Calculated properties

PET-OMat-S (machine-learned potential) gives MoRuSi4C6 in P3m1, #156 a C44 of 80.06 GPa, an isotropic Poisson ratio (VRH) of 0.290, an aggregate compressional wave velocity VP of 8.411 km/s, a polycrystalline transverse sound velocity of 4.572 km/s and an elastic Debye temperature θD of 681.2 K.
DFT-HSE06 predicts that BiScSe in P4/nmm, #129 has a computed band gap of 0.00 eV.
DFT-r2SCAN gives BiCdS2Br in C2/m, #12 a lowest optical phonon frequency at Γ (imaginary shown as negative) of 31.20 cm⁻¹, a direction-averaged optical dielectric constant of 7.383 and a long-wavelength index of refraction (isotropic average) of 2.717.
DFT-HSE06 predicts that A15 Nb3Ge in Pm-3n (-1.5% uniaxial strain along [110]) has a V/N of 16.8 Å^3/atom. In the lab, unstrained Nb3Ge (Pm-3n) shows a volume of 17.25 Å³/atom (diffraction).
vdW-DF-C09 predicts that L12 Au3Ni has a V/N of 15.5 Å^3/atom.
DFT-HSE06 predicts that ordered AgScSe0.5S0.5Te in P1, #1 (at the lattice parameters of Ag2In2SeSTe2) (remark: without LO-TO splitting) has a maximum zone-center phonon frequency (no LO-TO splitting) of 339 cm⁻¹.
DFT-r2SCAN gives ordered Ga0.25Al0.75N in R-3m, #166 (-2% (0001) biaxial strain) an E(ε) − E(0) of 16.70 meV/atom and a mean biaxial stress (tension positive) of -15.98 GPa.
DFT-HSE06 predicts that CdAuAgSiS4 in I-4, #82 (remark: doubtful: the cell and its end members may not have kept one structure) has an alloy formation enthalpy from the I-42m parent compounds Ag2CdSiS4 and Au2CdSiS4 of -0.622 meV/atom.
DFT-PBEsol predicts that SrBaNF in R3m, #160 has a C33 of 96.26 GPa, a C44 of 5.84 GPa and an isotropic Poisson ratio (VRH) of 0.343.
GW (G₀W₀@r2SCAN) gives TaRbF6 in Fm-3m, #225 (uniaxial strain ε = +3% along [111]) a computed band gap of 11.41 eV.
DFT-PBEsol gives CoPdSn4 in P4/mmm a V/N of 20.6 Å^3/atom.
DSH gives ordered MgS0.25Se0.75 in Pm-3m, #221 (uniaxial strain ε = +0.8% along [110]) a computed smallest direct gap of 3.027 eV.
DFT-HSE06 gives ordered Hf0.25Zr0.25Ti0.5N in Cmmm, #65 (remark: doubtful: the k-mesh, or the interpolation on it, may be too coarse) a D(E) averaged from about 0.2 eV below to about 0.2 eV above EF of 0.315 states/eV per atom.
PET-OMat-S (machine-learned potential) gives OsSb4 in C2221, #20 a lowest optical phonon frequency at Γ (imaginary shown as negative) of 54.07 cm⁻¹.
DFT-PBEsol gives VScO4 in P2/c, #13 (uniaxial strain ε = -0.8% along [010]) a V/N of 10.0 Å^3/atom. In experiments on unstrained VScO4 (I41/amd), the volume is 11.72 Å³/atom (diffraction).
rVV10 predicts that AgF in I4/mmm, #139 (at the lattice parameters of HgF) has a D(E) averaged from about 0.2 eV below to about 0.2 eV above EF of 0.825 states/eV per atom and a mean Fermi speed of 1.182 10⁵ m/s.